Compound, Symmetry, System, Theory, Electron effective mass [m_e], lab value
ordered Ga₀.₅Al₀.₅N, P3m1, "+2% (112̄0) biaxial strain, out-of-plane dimension fixed", PBEsol, 0.21, -
wurtzite zinc sulfide, -, (112̄0) in-plane biaxial strain of -3%, LDA, 0.17, unstrained ZnS (P63mc): electron mass 0.28 m_e (experimental value quoted from Madelung's 1992 compilation)
KLaS₂ (potassium lanthanum sulfide), R3̄m, -, PBEsol, 0.66, -
zinc-blende CdTe, F-43m, -1% uniaxial strain along [111], PBEsol, 0.06, "unstrained CdTe (F-43m): electron mass 0.096 m_e (298 K, density-of-states)"
InP (indium phosphide), -, at a pressure of 6 GPa, rSCAN, 0.10, "InP (zincblende, F-43m) at ambient pressure: electron mass 0.077 m_e (300 K)"
SrMg₂N₂, P3̄m1, "+1.6% (0001) biaxial strain, out-of-plane dimension fixed", PBEsol, 0.18, -
CaAlSiH, P3m1, at the lattice parameters of SrAlSiH, GLLB-SC, 0.33, -
wurtzite boron arsenide, -, -, rSCAN, 0.31, -
ScAlN2, P-4m2, "+1.5% biaxial strain in the (100) plane, other dimensions held", LDA, 0.64, -